First-principles data

Experimentally, NbSe2 (P-6m2) at ambient pressure has a volume of 22.24 Å³/atom (diffraction). When 1T-niobium diselenide (2 GPa) is calculated with GFN1-xTB (tight binding), the volume is 16.8 Å³ per atom.
When tetragonal intermetallic CdCo₃Al₂ (No. 123) is calculated with PET-OMat-S (machine-learned potential), the energy of formation is -0.27 eV per atom.
We ran optPBE-vdW on TaNb2Os3Rh6 (C2/m) and found that its volume is 15.0 Å³ per atom.
We ran HSE06 on rhombohedral ordered Cs₁.₅RbLi₀.₅Sb (No. 166) and found that its computed smallest direct gap is 1.665 eV.
Experiment gives unstrained ZrNi2Si2 (I4/mmm) a volume of 13.61 Å³/atom (diffraction). We ran r²SCAN on ZrNi2Si2 (I4/mmm) (+1.2% biaxial strain in the (001) plane) and found that its volume is 13.7 Å³ per atom.
When trigonal Zr₃S₄Te₂ (No. 164) (1.5 GPa) is calculated with HSE06, the density of states within about 0.2 eV of the Fermi level is 0.145 states/eV per atom.
We ran r²SCAN on cubic intermetallic Be₅Pt (No. 216) (under biaxial strain of -3.6% in the (001) plane, other dimensions fixed) (remark: doubtful: the gap is so narrow that the bands may be crossed or inverted) and found that its computed band gap is 0.08 eV.
We ran r²SCAN on rhombohedral ordered YIn₀.₅Al₀.₅S₃ (No. 146) and found that its hole mass (harmonic mean over directions) is 0.538 m_e.
We ran HSE06 on KSnH (Ama2) (-2% biaxial strain in the (001) plane) and found that its volume is 27.6 Å³ per atom.
Measurements on unstrained BiBr3 (C2/m) find a volume of 36.37 Å³/atom (diffraction). We ran rVV10 on monoclinic bismuth bromide (No. 12) (-0.5% (001) biaxial strain) and found that its volume is 35.3 Å³ per atom.
We ran LDA on tetragonal CaPt₂Ge₂ (calcium platinum germanide) (No. 139) and found that its volume is 18.2 Å³ per atom.
Measurements on InNbO4 (P2/c) find a volume of 11.96 Å³/atom (diffraction). We ran PBEsol on tetragonal indium niobate (No. 119) and found that its volume is 13.8 Å³ per atom.
We ran PBEsol on hexagonal intermetallic AlCuZn₂ (No. 194) (remark: without LO-TO splitting) and found that its top optical phonon is 296 cm⁻¹.
We ran PBEsol on CoTeO (P4/nmm) (remark: doubtful: the run may have ended in a false, metastable or unconverged electronic or spin state) and found that its density of states within about 0.4 eV of the Fermi level is 1.016 states/eV per atom, its spin polarisation near the Fermi level is -42.31 %, its highest zone-centre vibration of the computed cell is 427.1 cm⁻¹ and its largest spin moment on one atom is 1.702 μB.
When monoclinic AlB₂N₃ (No. 8) (16 GPa) is calculated with DD-r2SCANH, the computed band gap is 4.63 eV.
When tetragonal ordered Cd₀.₂Zn₀.₈S₀.₂Te₀.₈ (No. 82) is calculated with PBEsol, the volume is 27.0 Å³ per atom.